HfZrMo$_{2}$S$_{8}$ (space group Pm) / r2SCAN+D3(BJ) / average volume per atom: 19.8 Å^3/atom
wurtzite GaN (space group P63mc) / DFT (PBE) / average volume per atom: 11.8 Å^3/atom [experiment: volume 11.52 Å³/atom (diffraction)]
MgCd$_{4}$S$_{4}$Te (space group I$\bar{4}$m2) / DFT (PBE) / average volume per atom: 27.2 Å^3/atom
cotunnite-type ZrO$_{2}$ (space group Pnma) / DFT (r2SCAN) / average volume per atom: 10.1 Å^3/atom [experiment: ZrO2 (P21/c): volume 11.73 Å³/atom (298 K, diffraction)]